Simulation summary

1. NiPt<sub>2</sub>Si<sub>3</sub> in R3m: PET-OMat-S (machine-learned potential) V/N 16 A^3/atom
2. Cu<sub>2</sub>SiTe<sub>4</sub>Zn in Aem2: MACE-MPA-0 (machine-learned potential) V/N 28 A^3/atom
3. NbS in P-6m2, -0.75% [1-100] uniaxial strain: r2SCAN+D3(BJ) V/N 15 A^3/atom; vs expt.: unstrained NbS (P-6m2): volume = 15.55 Å³/atom (diffraction)
4. Al<sub>2</sub>CoRh<sub>2</sub> in I4/mmm: r²SCAN V/N 14 A^3/atom
5. CoPtTi<sub>4</sub> in P4/mmm: r²SCAN V/N 15 A^3/atom
6. CZn<sub>4</sub> in Pm-3m: PET-OMAD-S (machine-learned potential) V/N 14 A^3/atom
7. simple cubic P: r2SCAN+D3(BJ) V/N 14 A^3/atom; vs expt.: P (Cmce): volume = 19.03 Å³/atom (293 K, diffraction)
8. Cd<sub>3</sub>Dy in I4/mmm, -1.2% [110] uniaxial strain: GGA-PBEsol V/N 22 A^3/atom
9. Rb2AgTlF6 in C2/m, +2% uniaxial strain along [100]: GGA-PBEsol V/N 18 A^3/atom
10. C<sub>2</sub>P<sub>2</sub>Ti<sub>3</sub>V in P-3m1, +2.4% [0001] uniaxial strain: HSE V/N 12 A^3/atom
11. layered perovskite O<sub>4</sub>Sr<sub>2</sub>V: MACE-MPA-0 (machine-learned potential) V/N 14 A^3/atom; vs expt.: volume = 13.22 Å³/atom (diffraction)
12. GaLiPdPt in P4mm: r²SCAN V/N 14 A^3/atom
13. Nb<sub>7</sub>Ru in Im-3m, +4.5% [001] uniaxial strain: r²SCAN V/N 18 A^3/atom
14. HfSe<sub>2</sub>Sn<sub>2</sub>Te<sub>6</sub>Ti in P1: r2SCAN+D3(BJ) V/N 30 A^3/atom
15. Cr<sub>2</sub>Cu<sub>5</sub>Ni in I4/mmm: PET-OMat-S (machine-learned potential) V/N 12 A^3/atom
16. Ga<sub>6</sub>InN<sub>7</sub> in R3: HSE V/N 12 A^3/atom